[AM05] Ca2CoOsO6 [I4/m]: computed band gap = 0.00 eV
[HSE06 hybrid DFT] cubic BaZrO3 [Pm-3m], -3% biaxial strain in the (110) plane, other dimensions held: computed band gap = 4.72 eV; vs observed: unstrained BaZrO3 (cubic perovskite, Pm-3m): band gap = 4.74 eV (UV-visible transmittance)
[HISS] YGaSnSi [P4/mmm], +1% biaxial strain in the (110) plane: computed band gap = 0.00 eV
[HSE06 hybrid DFT] GaAl4PAs4 [Imm2], on the lattice of InAl4PAs4: computed band gap = 2.11 eV
[DD-r2SCANH+SOC] SiHCl3 [P63], at 2 GPa: computed band gap = 9.54 eV
[DD-r2SCANH] KNaBeGeCl6 [R3]: computed band gap = 7.13 eV
[HSE06@PBE] GeSi13 [Cm], at 0.5 GPa: computed band gap = 1.10 eV
[DD-RSH-CAM] C8H9NSe [P-1], at 1 GPa: computed band gap = 3.79 eV
[WC] Li2HgGeS2Se2 [Fmm2]: computed band gap = 1.15 eV
[MGGAC] mitrofanovite Pt3Te4 [R-3m], at 1 GPa: computed band gap = 0.00 eV; vs observed: Pt3Te4 (trigonal layered mitrofanovite, R-3m) at ambient pressure: band gap = 0 eV (metallic, no gap)
[HSE06 hybrid DFT] Tl3GaAlSb5 [Imm2]: computed band gap = 0.00 eV
[HSE12s] AlB2-type TaB2, +3.6% shear strain between [0001] and [11-20]: computed band gap = 0.00 eV; vs observed: unstrained TaB2 (P6/mmm): band gap = 0 eV (metallic, no gap)
[GLLB-SC] NaSrHfBiO6 [F-43m]: computed band gap = 3.70 eV
[Hartree-Fock] InGa3Al2N6 [C222]: computed band gap = 10.45 eV
[LMBJ] C22H18N2O2S4 [P21/c], at 2 GPa: computed band gap = 1.88 eV
[HSE12s] wurtz-stannite Ag2HgGeS4: computed band gap = 1.48 eV
[SG4] W3MoSe8 [P-6m2]: computed band gap = 0.90 eV
[HSE06 hybrid DFT] Pb2Zn4SSe5 [Cm], on the lattice of Cd2Zn4SSe5: computed band gap = 1.77 eV
[DFT (PBEsol)] ordered In0.5Ga0.5As [P-4m2], on the lattice of InGaSb2: computed band gap = 0.00 eV; vs observed: unstrained In0.5Ga0.5As (alloy, F-43m): band gap = 0.75 eV
[GAM] Hf2ZrTiO8 [C2/m], +0.5% biaxial strain in the (001) plane: computed band gap = 2.45 eV
[HSE06 hybrid DFT] NbPt2Se4STe [Cm]: computed band gap = 0.00 eV
[PBEsol+SOC] MnFeSn2 [P4/mmm] (remark: not the ground state): computed band gap = 0.00 eV
[DFT (PBEsol)] NpNi2Sn2 [I4/mmm]: computed band gap = 0.00 eV
[HSE06 hybrid DFT] AlC4O2F2 [P-1]: computed band gap = 0.00 eV